With HSE06+D3, we obtain for β-sodium ferrite (remark: in its own antiferromagnetic order) a net moment of 0.0 μB per atom. As measured, NaFeO2 (R-3m) has a saturation moment per atom of 1.25 μB (in a saturating field, pulsed-field magnetization to 25 T). Calculations on D022 TaPd3 (space group I4/mmm, No. 139) with MS2 yield a net moment of 0.0 μB per atom. With DFT-HSE06, we obtain for marokite (CaMn2O4) (remark: in its own antiferromagnetic order) a net moment of 0.0 μB per atom. With BLYP, we obtain for HoMnO3 (space group P63cm) (remark: in its own antiferromagnetic order; 4f moments left out) a net moment of 0.0 μB per atom. Calculations on tetragonal iron(II) telluride with DFT-PBE (remark: in its own antiferromagnetic order) yield a net moment of 0.0 μB per atom. Calculations on spinel FeV2O4 with rev-vdW-DF2 yield a net moment of 0.0 μB per atom. As measured, FeV2O4 (Fd-3m) has a saturation moment per atom of 0.279 μB (spinel, 4.2 K). Calculations on CsCl-type iron monoaluminide with RPBE (remark: in its own antiferromagnetic order) yield a net moment of 0.0 μB per atom. With r²SCANh, we obtain for Ba2CoWO6 (space group Fm-3m) a net moment of 0.3 μB per atom. Experimentally, it has a saturation moment per atom of 0.21 μB (in a saturating field, 1.6 K, pulsed-field magnetization). Calculations on FeB-type titanium monoboride with revPBE yield a net moment of 0.0 μB per atom. With DFT-PBE, we obtain for orthorhombic dicobalt silicide (space group Pnma, No. 62) a net moment of 0.2 μB per atom. With revPBE+D3, we obtain for body-centered cubic vanadium a net moment of 0.0 μB per atom. With r²SCANh, we obtain for ZrIr (space group Pm-3m) a net moment of 0.2 μB per atom. Calculations on hexagonal Ni2Mo3O8 (space group P63mc, No. 186) with rev-vdW-DF2 (remark: in its own antiferromagnetic order) yield a net moment of 0.0 μB per atom. Calculations on CdI2-type titanium dichloride with MS2 (remark: in its own antiferromagnetic order) yield a net moment of 0.0 μB per atom. With r²SCANh, we obtain for tetragonal Na2MnGe2Se6 (space group I4/mcm, No. 140) (remark: in its own antiferromagnetic order) a net moment of 0.0 μB per atom. Calculations on Td-tungsten telluride with DFT-PBE yield a net moment of 0.0 μB per atom.